Calculated properties

Measurements on Ga (Cmcm) find a volume of 18.68 Å³/atom (257 K, diffraction). Calculations on fcc elemental gallium with AM05 yield a volume per atom of 18 Å³ per atom.
With AM05, we obtain for SrCd2As2 [P-3m1] a volume per atom of 25 Å³ per atom.
With PBE+D3(BJ), we obtain for SnCdO2 [#99] a volume per atom of 17 Å³ per atom.
When unstrained AuTe2I (Pmma) is measured, the volume is 30.24 Å³/atom (diffraction). Calculations on AuTe2I [#51] ((010) biaxial strain, ε = -3%) with PBE+D3(BJ) yield a volume per atom of 30 Å³ per atom.
With optB86b-vdW, we obtain for SnMg [Fm-3m] a volume per atom of 26 Å³ per atom.
Calculations on ordered Ge0.75Si0.25O2 [#10] ((010) biaxial strain, ε = +0.8%) with rigid-ion Morse (force field) yield a volume per atom of 9 Å³ per atom.
As measured, NaH (Fm-3m) has a volume of 14.53 Å³/atom (diffraction). With MACE-MPA-0 (machine-learned potential), we obtain for rock salt sodium hydride a volume per atom of 14 Å³ per atom.
Calculations on TaTiN2 [#44] (Imm2 ordering, 75% unlike pairs) with MACE-MPA-0 (machine-learned potential) yield a volume per atom of 10 Å³ per atom.
Calculations on K5AgTe3 [#189] (under 0.5 GPa) with PBEsol yield a volume per atom of 40 Å³ per atom.
Calculations on W4Ag [#69] ((001) biaxial strain, ε = +1.2%) with MACE-MPA-0 (machine-learned potential) yield a volume per atom of 16 Å³ per atom.
With PBE+D3(BJ), we obtain for WTaO4 [#187] a volume per atom of 12 Å³ per atom.
Calculations on ordered Si3.5Ge0.5C3 [#44] (uniaxial strain ∥ [001]: +0.8%) with PET-OMat-S (machine-learned potential) yield a volume per atom of 12 Å³ per atom.
Calculations on Au3Bi2 [#164] with PBE yield a volume per atom of 25 Å³ per atom.
Calculations on Ti2Ta2NbVC6 [#38] with PBEsol yield a volume per atom of 10 Å³ per atom.
With LDA, we obtain for TaMo3S8 [#44] ((010) biaxial strain, ε = +1.5%) a volume per atom of 18 Å³ per atom.
Measurements on ZnPd (P4/mmm) find a volume of 14.06 Å³/atom (diffraction). With PBE, we obtain for L10 ZnPd [P4/mmm] a volume per atom of 14 Å³ per atom.
Calculations on TiMoN2 [#187] ((10-10) biaxial strain, ε = -3%) with PBE yield a volume per atom of 10 Å³ per atom.
With SCAN, we obtain for ScAl3N4 [Cm] a volume per atom of 11 Å³ per atom.
Measurements on HfPtSi (Pnma) find a volume of 15.91 Å³/atom (diffraction). Calculations on HfPtSi [#216] with LAK yield a volume per atom of 19 Å³ per atom.
Calculations on NbAsI [#8] with PBE yield a volume per atom of 26 Å³ per atom.
With PET-OMAD-S (machine-learned potential), we obtain for HfWTi3C5 [R3m] (+2% uniaxial strain along [0001]) a volume per atom of 10 Å³ per atom.
Calculations on As3N5 [#44] with PET-OMat-S (machine-learned potential) yield a volume per atom of 12 Å³ per atom.
Calculations on ordered Ge1.5Si1.5N4 [#9] with PBEsol yield a volume per atom of 11 Å³ per atom.
Calculations on TiWO5 [#38] (uniaxial strain ∥ [001]: +1.5%) with PET-OMat-S (machine-learned potential) yield a volume per atom of 14 Å³ per atom.